Computed values

Cs4BeAsP (R3m) / r²SCAN / calculated Eg^dir 1.588 eV
CsLaS2 (R-3m), +1.6% biaxial strain in the (11-20) plane / HSE06@PBE / calculated Eg^dir 3.606 eV
C4H4Cl2 (P-1), at 6 GPa / HSE06+D3 / calculated Eg^dir 2.868 eV / orientationally averaged effective hole mass (harmonic average) 1.620 m₀
IrSeBr (Pmmn) / HSE06+D3(BJ) / calculated Eg^dir 0.623 eV / orientationally averaged effective hole mass (harmonic average) 0.246 m₀
Ge2SnCl7F (Cm) / HSE / calculated Eg^dir 2.763 eV / orientationally averaged effective hole mass (harmonic average) 1.010 m₀
MgHfO3 (R-3) / HSE / calculated Eg^dir 6.812 eV
WMo2Se6 (P-6m2), -3% biaxial strain in the (0001) plane / GFN1-xTB (tight binding) (remark: doubtful: it relaxed to a cell whose proportions differ from the given one's by over 8%) / calculated Eg^dir 1.528 eV
Mg2ScSbO6 (R3) / GGA-PBEsol / calculated Eg^dir 3.820 eV
PbO2 (I4/m) / HSE / calculated Eg^dir 1.503 eV
stannite Cu2ZnSiTe4 / revPBE0 / calculated Eg^dir 1.827 eV [experimental value: band gap = 1.47 eV (tetragonal)]
CSe2 (Pa-3), at 1.5 GPa / evGW0@PBEsol / calculated Eg^dir 3.981 eV
CuAlSiO4 (I-4) / DFT-LDA / calculated Eg^dir 1.196 eV
SnSi6C7 (Imm2) / GGA-PBEsol / calculated Eg^dir 0.823 eV
C20H28Br2O4 (P21/c), at 2 GPa / HSEsol / calculated Eg^dir 4.832 eV
SiN2 (Pa-3), -2.4% biaxial strain in the (001) plane / mBJ / calculated Eg^dir 7.033 eV
Ga2Se2Te (I41md) / HSE / calculated Eg^dir 2.687 eV / orientationally averaged effective hole mass (harmonic average) 0.491 m₀
Ba4AsCl5 (Immm) / HSE / calculated Eg^dir 2.270 eV
KInF3 (R3) / GGA-PBEsol / calculated Eg^dir 3.115 eV
InGaAlSb3 (P3m1) / PBE0 / calculated Eg^dir 1.033 eV
Cu3AgCd2Si2Te8 (C2) / r2SCANh / calculated Eg^dir 1.246 eV
GeP (Cmc21) / HSE06+D3(BJ) / calculated Eg^dir 1.769 eV [experimental value: GeP (C2/m): band gap = 0.9 eV]
wurtzite CdTe (P63mc) / HSE / calculated Eg^dir 1.541 eV / orientationally averaged effective hole mass (harmonic average) 0.271 m₀ [experimental value: CdTe (F-43m): hole mass = 0.72 mₑ (of the heavy hole); CdTe (P63mc): band gap = 1.47 eV (film, UV-Vis absorption)]
Sn2Cd3SeTe4 (Cm) / evGW0@r2SCAN / calculated Eg^dir 1.646 eV
C8H10N2O3 (Cc), at 8 GPa / HSE06+D3(BJ) / calculated Eg^dir 3.167 eV
Tl2HCl (P4/mmm) / DFT-LDA (remark: doubtful: the gap is so narrow that the bands may be crossed or inverted) / calculated Eg^dir 1.209 eV
C18H10Cl2 (P-1) / GW (G0W0 from PBE) / calculated Eg^dir 2.624 eV
BaSrCa4P4 (C2/m) / GW (G0W0 from PBEsol) / calculated Eg^dir 2.558 eV
Rh4Sb4SeS3 (R3), +3% biaxial strain in the (0001) plane / DFT-LDA / calculated Eg^dir 1.039 eV
rutile TiO2 (P42/mnm) / HSEsol / calculated Eg^dir 3.253 eV [experimental value: smallest direct gap = 3.2 eV (rutile)]
Al5PSb4 (I-4), at 4.5 GPa / SCAN / calculated Eg^dir 1.675 eV
SnSe2 (R-3m), +3% uniaxial strain along [11-20], other dimensions held / HSE03 / calculated Eg^dir 1.217 eV [experimental value: unstrained SnSe2 (CdI2 type, P-3m1): smallest direct gap = 1.62 eV (single crystal, 300 K, forbidden direct transitions, optical absorption edge)]
In3Ga4AlAs8 (Pm), +2% biaxial strain in the (010) plane, other dimensions held / HSE / calculated Eg^dir 0.404 eV